Calculated properties

Formula  Space group  System  Theory  Average volume per atom [Å³ per atom]  observed
W2CSi  P-6m2  -  GGA-PBEsol  12.4  -
hcp Hf  P63/mmc  -2% biaxial strain in the (0001) plane  AM05  21.0  unstrained Hf (P63/mmc): volume = 22.38 Å³/atom (diffraction)
ZrWC2  P-6m2  -  PET-OMat-S (machine-learned potential)  11.5  -
molybdenum  -  (001) plane strained biaxially by -1.6%  spline MEAM (force field)  15.6  unstrained Mo (Im-3m): volume = 15.59 Å³/atom (diffraction)
β-tin  I4$_1$/amd  at a pressure of 3 GPa  GGA-PBEsol  25.6  Sn (I41/amd) at ambient pressure: volume = 27.05 Å³/atom (diffraction)
SrIr$_2$  Fd$\bar{3}$m  -  GGA-PBE  19.4  -
zinc-blende BeSe  F-43m  +1.2% uniaxial strain along [110]  GGA-PBEsol  17.0  -
L10 CuPd  -  -  PET-OMAD-S (machine-learned potential)  13.0  CuPd (Pm-3m): volume = 13.34 Å³/atom (diffraction)
BaV$_2$H$_2$  P$\bar{3}$m1  -  GGA-PBE  16.8  -
ScAlN2  P4/mmm  -1.5% uniaxial strain along [110]  GGA-PBE  10.1  -
aluminum arsenide  -  -  PET-OMat-S (machine-learned potential)  23.6  volume = 22.67 Å³/atom (diffraction)
hcp zinc  P6$_3$/mmc  -  GGA-PBEsol  14.2  volume = 15.21 Å³/atom (diffraction)
Ti4CN3  Pm-3m  -  PET-OMat-S (machine-learned potential)  9.7  -
AlHfC$_2$  P$\bar{6}$m2  -  GGA-PBE  13.5  -
galena (lead sulfide)  -  -  r²SCAN  26.7  volume = 25.86 Å³/atom (120 K, diffraction)
ScAu  Pm-3m  -  GGA-PBEsol  18.9  volume = 19.14 Å³/atom (diffraction)
KMgP  P4/nmm  -  PET-MAD-S 1.6 (machine-learned potential)  25.0  -
Ti2CSn MAX phase  P63/mmc  -1% uniaxial strain along [0001]  PET-OMat-S (machine-learned potential)  15.0  -
indium phosphide  -  at a pressure of 2 GPa  vdW-DF-cx  25.4  InP (F-43m) at ambient pressure: volume = 25.03 Å³/atom (diffraction)
rock-salt LaSb  Fm-3m  -3% biaxial strain in the (001) plane  PET-OMat-S (machine-learned potential)  33.3  unstrained LaSb (Fm-3m): volume = 34.17 Å³/atom (diffraction)
rock salt indium nitride  -  -  GGA-PBEsol  12.5  InN (P63mc): volume = 15.39 Å³/atom (diffraction)
corundum-type gallium oxide  -  at a pressure of 6 GPa  GFN1-xTB (tight binding)  10.0  Ga2O3 (C2/m) at ambient pressure: volume = 10.44 Å³/atom (273 K, diffraction)
α-zirconium  P6$_3$/mmc  at a pressure of 4.5 GPa  EAM (force field)  22.4  Zr (P63/mmc) at ambient pressure: volume = 23.28 Å³/atom (diffraction)
ordered Sc$_{0.5}$In$_{0.5}$N  R$\bar{3}$m  (10$\bar{1}$0) plane strained biaxially by +1.2%  GGA-PBEsol  12.1  -